Experiment gives Ag (Fm-3m) a bulk modulus of 101 GPa.
Q: What does r2SCAN give for Ag?
A: The B<sub>0</sub> is 103 GPa.

Q: What does r2SCAN give for AgHg2GaS4 in I-42m?
A: The B<sub>0</sub> is 63 GPa.

Q: What does r2SCAN+rVV10 give for Pt4Ge3As2Te3 in R3?
A: The B<sub>0</sub> is 133 GPa.

Task: estimate the r2SCAN+D4 result for hexagonal MoPo<sub>2</sub> in #194.
Answer: B<sub>0</sub> 36 GPa

Task: estimate the r2SCAN result for cubic Ca<sub>3</sub>InO in #221.
Answer: B<sub>0</sub> 54 GPa

Task: estimate the r2SCAN result for Heusler Fe<sub>2</sub>VAl.
Answer: B<sub>0</sub> 239 GPa

Task: estimate the r2SCAN result for Gd2Ge2O7 in Fd-3m.
Answer: B<sub>0</sub> 210 GPa

As measured, GeTe (R3m) has a bulk modulus of 36.7 GPa (resonant ultrasound spectroscopy at room temperature).
Q: What does r2SCAN+rVV10 give for rhombohedral GeTe in #166?
A: The B<sub>0</sub> is 28 GPa.

Task: estimate the r2SCAN result for trigonal Mg<sub>4</sub>Cd<sub>2</sub>SeS<sub>5</sub> in #156.
Answer: B<sub>0</sub> 58 GPa

Task: estimate the r2SCAN+U result for trigonal V<sub>2</sub>WO<sub>6</sub> in #162.
Answer: B<sub>0</sub> 249 GPa

Q: What does r2SCAN give for tetragonal Sr<sub>2</sub>Th<sub>5</sub>V<sub>8</sub>O<sub>32</sub> in #81?
A: The B<sub>0</sub> is 126 GPa.

Q: What does r2SCAN give for cubic Ba<sub>3</sub>LaPd<sub>3</sub>Si<sub>20</sub> in #223?
A: The B<sub>0</sub> is 90 GPa.

In the lab, KVO3 (Pbcm) shows a bulk modulus of 84.7 GPa (single crystal, linear P-V fit, diamond-anvil single-crystal XRD).
Task: estimate the r2SCAN+rVV10 result for monoclinic KVO<sub>3</sub> in #15.
Answer: B<sub>0</sub> 27 GPa

When CuAlO2 (R-3m) is measured, the bulk modulus is 200 GPa (high-pressure X-ray diffraction).
Q: What does r2SCAN give for orthorhombic CuAlO<sub>2</sub> in #33?
A: The B<sub>0</sub> is 119 GPa.

Task: estimate the r2SCAN result for hexagonal ScWN<sub>2</sub> in #194.
Answer: B<sub>0</sub> 299 GPa

Q: What does r2SCAN give for cubic CaHgSi in #216?
A: The B<sub>0</sub> is 56 GPa.

Q: What does r2SCAN+U give for SrV2O5 in Pmmn?
A: The B<sub>0</sub> is 71 GPa.

Task: estimate the r2SCAN+rVV10 result for tetragonal Be<sub>5</sub>ZnAs<sub>2</sub>Se<sub>3</sub> in #119.
Answer: B<sub>0</sub> 81 GPa

Experimentally, GaS (P63/mmc) has a bulk modulus of 37 GPa.
Task: estimate the r2SCAN+D4 result for beta-GaS in P63/mmc.
Answer: B<sub>0</sub> 34 GPa

Q: What does r2SCAN give for orthorhombic RuOsSi<sub>3</sub> in #60?
A: The B<sub>0</sub> is 228 GPa.

Task: estimate the r2SCAN result for HgCd4O5 in I4/m.
Answer: B<sub>0</sub> 146 GPa

Q: What does r2SCAN give for Ag2Be9S10 in P-4m2?
A: The B<sub>0</sub> is 96 GPa.

Q: What does r2SCAN+U give for monoclinic Cr<sub>3</sub>O<sub>5</sub> in #15?
A: The B<sub>0</sub> is 214 GPa.

In the lab, In2S3 (I41/amd) shows a bulk modulus of 57 GPa (powder, 300 K, synchrotron X-ray diffraction in a diamond anvil cell).
Q: What does r2SCAN give for trigonal In<sub>2</sub>S<sub>3</sub> in #151?
A: The B<sub>0</sub> is 49 GPa.

Task: estimate the r2SCAN+rVV10 result for monoclinic CuAlSi<sub>2</sub>N<sub>4</sub> in #7.
Answer: B<sub>0</sub> 232 GPa

Task: estimate the r2SCAN+rVV10 result for triclinic C<sub>22</sub>H<sub>3</sub> in #2.
Answer: B<sub>0</sub> 135 GPa

Task: estimate the r2SCAN result for InSbTe3 in R3m.
Answer: B<sub>0</sub> 19 GPa

Task: estimate the r2SCAN result for tetragonal SrTa<sub>2</sub>O<sub>6</sub> in #123.
Answer: B<sub>0</sub> 217 GPa

Task: estimate the r2SCAN+rVV10 result for tetragonal AgZnAuSiTe<sub>4</sub> in #82.
Answer: B<sub>0</sub> 54 GPa

Q: What does r2SCAN give for tetragonal Pt<sub>2</sub>AlO<sub>6</sub> in #136?
A: The B<sub>0</sub> is 253 GPa.

Q: What does PBEsol give for monoclinic CaAlTiN<sub>3</sub> in #9?
A: The B<sub>0</sub> is 148 GPa.

Q: What does r2SCAN give for orthorhombic CsIrTaO<sub>6</sub> in #74?
A: The B<sub>0</sub> is 122 GPa.